First-principles data

Q: What does GGA-PBE give for B2 CoTi?
A: The lattice constant a is 2.985 Å, the density is 6.670 g/cm³ and the mean distance to the nearest neighbour is 2.585 Å.
In experiments on it, a = 2.994 Å (bcc, 298 K).

Task: estimate the LAK result for Al1 Bi2 O6 Ru1 [R-3].
Answer: net magnetic moment 0.10 μB/atom

Task: estimate the GGA-PBEsol result for Ge1 O8 Si3 [Cmmm].
Answer: theoretical band gap 3.85 eV

Q: What does HSE06@PBE give for a sheet of SnCdO2 (remark: doubtful)?
A: The ionization energy is 4.49 eV.

Task: estimate the LDA result for Hf2 O6 Sn1 Sr1 [Amm2].
Answer: formation energy -3.33 eV/atom

Q: What does SevenNet-l3i5 (machine-learned potential) give for C1 O6 Sn2 [C222]?
A: The lowest optical phonon at the zone centre (negative if imaginary) is -154.5 cm⁻¹.

Q: What does HSE06@PBE give for Cd1 I3 Tl1 [Cmcm]?
A: The theoretical smallest direct gap is 2.944 eV.

Task: estimate the GGA-PBEsol result for C1 N3 Ti4 [C2/m] (-0.8% [100] uniaxial strain).
Answer: volume 9.4 Å³/atom

Task: estimate the PBE+D3(BJ) result for NbWSe4 [P-6m2] (+3.6% biaxial strain in the (0001) plane, other dimensions held).
Answer: density of states within about 0.2 eV of the Fermi level 0.492 states/eV per atom, energy relative to the unstrained cell 32.67 meV/atom and mean in-plane stress, positive in tension 6.814 GPa

Q: What does GGA-PBE give for GaAl2PAs2 [I-4m2] (+3% biaxial strain in the (001) plane, other dimensions held)?
A: The lowest optical phonon at the zone centre (negative if imaginary) is 85.34 cm⁻¹.

Task: estimate the GGA-PBEsol result for Au3 Ir1 Pd2 [C2/m] (-1.6% (100) biaxial strain).
Answer: lattice constant a 9.474 Å, lattice constant b 2.750 Å, lattice constant c 7.895 Å, density 17.65 g/cm³, mean distance to the nearest neighbour 2.750 Å and shortest distance from Au to its first shell of neighbours 2.750 Å

Task: estimate the GW (G0W0 from PBEsol) result for anatase HfO2.
Answer: theoretical smallest direct gap 6.743 eV
In the lab, HfO2 (monoclinic, P21/c) shows a smallest direct gap of 5.61 eV (powder, 300 K, diffuse reflectance).

Q: What does GGA-PBEsol give for Mg1 Mn1 Te2 [P3m1] (remark: not the ground state)?
A: The lowest optical phonon at the zone centre (negative if imaginary) is 33.98 cm⁻¹.

Q: What does GGA-PBE give for CaMg2Sb2 [P-3m1]?
A: The theoretical smallest direct gap is 1.384 eV.

Task: estimate the GGA-PBE result for Hf1 Sn1 Te8 W2 [C2/m].
Answer: formation energy -0.13 eV/atom

Q: What does PET-MAD-S 1.6 (machine-learned potential) give for wurtzite InAs [P63mc] (at 3 GPa)?
A: The volume is 27.1 Å³/atom.
Experiment gives InAs (F-43m) at ambient pressure a volume of 27.79 Å³/atom (diffraction).